Calculated properties

Calculations on ZrTaSiGe (Pmmm) with rev-vdW-DF2 yield a theoretical bandgap energy of 0.00 eV. Calculations on Rb2MoO4 (C2/m) (+2.25% uniaxial strain along [100], other dimensions held) with DFT (PBE) yield a theoretical minimum direct energy gap of 4.482 eV. Calculations on gray selenium (Se) ((0001)-plane biaxial strain: +2%, cell clamped out of plane) with PBE+D3(BJ) yield a lowest zone-center optical phonon frequency (negative if imaginary) of 117.5 cm^-1. With DFT (PBEsol), we obtain for MnFeCo (I4mm) (-2% uniaxial strain along [110]) (remark: doubtful) a lattice constant a of 2.411 angstrom, a c of 10.48 angstrom, a ρ_calc of 9.256 g/cc, an average nearest-neighbor distance ⟨dNN⟩ of 2.407 angstrom, a shortest Co–X distance (X in the first shell) of 2.406 angstrom and a largest Co–ligand distance in the first coordination shell of 2.473 angstrom. Calculations on TaMn3Zn4 (Cmmm) with DFT (PBE) yield a net magnetization of 0.98 μB/atom. Calculations on Zr2Mn12As7 (P-6) with DFT (PBE) yield a maximum local spin moment of 3.080 μ_B. Calculations on ordered AlP0.25As0.5Sb0.25 (R3m) with MACE-MPA-0 (machine-learned potential) yield a lowest zone-center optical phonon frequency (negative if imaginary) of 53.50 cm^-1. With DFT (PBEsol), we obtain for MnFeCu3Ni3 (P-4m2) an electronic DOS in a window of about ±0.2 eV centered on the Fermi energy of 0.965 states/eV per atom, a spin polarisation in the vicinity of the Fermi level of -62.19 % and a maximum local spin moment of 3.455 μ_B. With DFT (PBEsol), we obtain for Ta3Ge5 (P4/mmm) a formation energy of 0.17 eV per atom. With PET-MAD-S 1.6 (machine-learned potential), we obtain for Li3WF6 (Fm-3m) a formation energy of -2.40 eV per atom. Calculations on HCdOCl (P63mc) (uniaxially strained by +2.4% along [11-20]) with DFT (PBE) yield a lattice constant a of 3.727 angstrom, a c of 10.60 angstrom, a ρ_calc of 4.228 g/cc, an average nearest-neighbor distance ⟨dNN⟩ of 1.741 angstrom, a shortest Cl–X distance (X in the first shell) of 2.701 angstrom and a largest Cl–ligand distance in the first coordination shell of 2.838 angstrom. As measured, unstrained HCdOCl (HCdOCl type (C27), P63mc) has a = 3.66 Å. With r2SCAN meta-GGA, we obtain for La2ScO2 (I4/mmm) (remark: doubtful: a missing or small moment may come from starting with too little spin, or none) an electronic DOS in a window of about ±0.2 eV centered on the Fermi energy of 1.402 states/eV per atom. Calculations on BN (P-6m2) with TASK yield a theoretical minimum direct energy gap of 6.041 eV. As measured, BN (hexagonal (h-BN), P63/mmc) has a smallest direct gap of 6.4 eV (film, 300 K, photocurrent spectroscopy). With DFT-LDA, we obtain for Sr2HfRuO6 (C2/m) a net magnetization of 0.20 μB/atom. Calculations on ordered Si0.5Ge0.5 (P-6m2) with r2SCAN meta-GGA yield an atomic volume of 21.4 Å3/atom. With SevenNet-0 (machine-learned potential), we obtain for Au2Se3 (Fdd2) (remark: doubtful: it relaxed to a cell whose proportions differ from the given one's by over 8%) a formation energy of -0.04 eV per atom. Calculations on face-centered cubic Ta with DFT-LDA yield an electronic DOS in a window of about ±0.2 eV centered on the Fermi energy of 1.201 states/eV per atom and a ⟨vF⟩ of 5.834 10⁵ m/s. With DFT (PBE), we obtain for In4NPAs2 (R3m) (uniaxially strained by -3% along [0001]) an average Poisson strain of 0.845 %. Calculations on stishovite (SiO2) with GW (G0W0 from PBE) yield a theoretical minimum direct energy gap of 7.862 eV. In experiments on it, the optical gap is 8.75 eV (single crystal, 290 K, optical absorption threshold). With DFT (PBEsol), we obtain for GeSi4 (R3m) (+1% uniaxial strain along [0001]) an electron effective mass of 0.27 m_0. Calculations on rock-salt RbBr with DFT (PBEsol) yield an εs of 5.2. Experiment gives RbBr (Fm-3m) a static permittivity of 4.9 (infrared reflectivity oscillator fit). Calculations on ScAlO3 (R32) with DFT-LDA (remark: doubtful) yield an electron effective mass of 1.78 m_0. Calculations on FeAl2O4F (P1) with r2SCAN meta-GGA yield a net magnetization of 0.21 μB/atom. With DFT (PBEsol), we obtain for Hf3AlC (Pm-3m) a ρ_calc of 10.97 g/cc, an average nearest-neighbor distance ⟨dNN⟩ of 2.399 angstrom, a lattice constant a of 4.431 angstrom and a mean Hf-site bond distance (CN = 2) of 2.215 angstrom.